compound, space group, case, method, remark, result, lab value
cubic ZrZn3, Pm-3m, -, r²SCAN-L, -, theoretical energy gap 0.0 eV, -
cubic PdCu4Sb, F-43m, +1.12% shear strain between [001] and [110], r²SCAN, -, lowest optical phonon frequency at Γ (imaginary shown as negative) 40.91 1/cm, -
cubic MgZrCu4, F-43m, -, PBEsol, -, lowest optical phonon frequency at Γ (imaginary shown as negative) 114.9 1/cm; electron-phonon mass enhancement parameter λ 0.174; mean free path of electrons at 300 K 10.35 nm, -
Au2AgGa2, P-3m1, -, HSE06, doubtful: it relaxed to a cell whose proportions differ from the given one's by over 8%, E_f -0.2 eV/atom, -
tetragonal MnFe2Co3, P4/mmm, -2.4% biaxial strain in the (110) plane, r²SCAN, -, lowest optical phonon frequency at Γ (imaginary shown as negative) 154.3 1/cm, -
β-WB, Cmcm, +1% uniaxial strain along [001], HSE06, without LO-TO splitting, top zone-centre optical mode 646 1/cm, -
Ba2ZrSnO6, Fm-3m, -, MS2, doubtful: it includes the strain energy of another functional's geometry, enthalpy of mixing ΔH_mix from the Pm-3m end members BaSnO3 and BaZrO3 -25.69 meV/atom, -
trigonal SrBeSbH, P3m1, -, r²SCAN+D4, without LO-TO splitting, top zone-centre optical mode 1510 1/cm, -
monoclinic ordered Sn0.25Si0.625Ge0.125, Pm, -, PBEsol, -, volume per atom 24 Å³ per atom, -
trigonal CdIr2Sn2, P-3m1, -, r²SCAN, without LO-TO splitting, top zone-centre optical mode 190 1/cm, -
hexagonal InZrAg, P63/mmc, -, r²SCAN, -, theoretical energy gap 0.0 eV, -
orthorhombic Ba2AlAu, Amm2, -, MACE-MPA-0 (machine-learned potential), without LO-TO splitting, top zone-centre optical mode 242 1/cm, -
monoclinic Li2SiSeS2, Cc, -, LDA, doubtful: it includes the strain energy of another functional's geometry, enthalpy of mixing ΔH_mix from the Cc end members Li2SiSe3 and Li2SiS3 -8.107 meV/atom, -
NiCuSb2, P-3m1, +1% biaxial strain in the (11-20) plane, HSE06, -, theoretical energy gap 0.0 eV, -
Ta2CoRu5, I4/mmm, at 6 GPa, HSE06, -, density of electronic states g(E) within roughly 0.2 eV on either side of the Fermi level 0.830 states/eV per atom, -
orthorhombic V5FeRu2, Cmmm, -, HSE06, -, E_f -0.2 eV/atom, -
Ga4N2PAs, R3m, -, HSE06, -, density of electronic states g(E) within roughly 0.2 eV on either side of the Fermi level 0.058 states/eV per atom, -
Ta4NbV2, Cmmm, -, r²SCAN, -, volume per atom 17 Å³ per atom, -
orthorhombic Hg3Se2Te, Imm2, -, AM05, -, "arithmetic mean of the Voigt and Reuss shear moduli 15.07 GPa; isotropic Young's modulus in the Voigt–Reuss–Hill (VRH) scheme 40.64 GPa; Poisson's ratio (Hill) 0.348; longitudinal sound velocity v_l (polycrystalline) 2.866 km s⁻¹; speed of sound (shear waves, polycrystal) 1.383 km s⁻¹; Debye temperature from elastic constants 147.1 K", -
orthorhombic ordered Sn0.25Si0.75, Cmcm, "-3% biaxial strain in the (001) plane, other dimensions held", SG4, -, theoretical energy gap 0.0 eV, -
hexagonal Sc3LiIn3Si2, P-62m, -, BEEF-vdW, -, density of electronic states g(E) within roughly 0.2 eV on either side of the Fermi level 0.453 states/eV per atom, -
monoclinic ZnAl2GeN4, Pm, -, r²SCAN, -, theoretical energy gap 2.0 eV, -
tetragonal BeNa2SnS4, I-4, -, r²SCAN, -, volume per atom 22 Å³ per atom, -
GaAlNP, Pmc21, -, r²SCAN, -, theoretical lowest direct bandgap 0.698 eV, -
rhombohedral NaLi2BiBr6, R3, -, PBEsol, without LO-TO splitting, top zone-centre optical mode 245 1/cm, -
Ti4BN3, Pm-3m, on the lattice of Hf4BN3, PET-OMAD-S (machine-learned potential), without LO-TO splitting, top zone-centre optical mode 531 1/cm, -
orthorhombic LaGaO3, Pnma, -, r²SCAN, -, lowest optical phonon frequency at Γ (imaginary shown as negative) 66.17 1/cm; mean clamped-ion dielectric constant 4.631; mean long-wavelength refractive index 2.152, -
orthorhombic ordered Mg0.5Zn0.5S0.75Te0.25, Amm2, -2.4% uniaxial strain along [010], HSE06, -, theoretical energy gap 2.0 eV, -
AuS2Cl, C2221, on the lattice of AuS2Br, HSE06+D3, -, theoretical energy gap 1.8 eV, -
2H-CuAlO2, P63/mmc, -1% biaxial strain in the (11-20) plane, PBEsol, without LO-TO splitting, top zone-centre optical mode 851 1/cm, "unstrained CuAlO2 (delafossite, R-3m): highest zone-centre phonon 767 cm⁻¹ (powder, Raman spectroscopy)"
tetragonal SrMgAgSn2, I-4m2, -, r²SCAN+D3(BJ)+SOC, -, E_f -0.5 eV/atom, -
monoclinic ordered Rb0.5Na0.5SbS2, C2, -, r²SCAN, -, lowest optical phonon frequency at Γ (imaginary shown as negative) 25.58 1/cm, -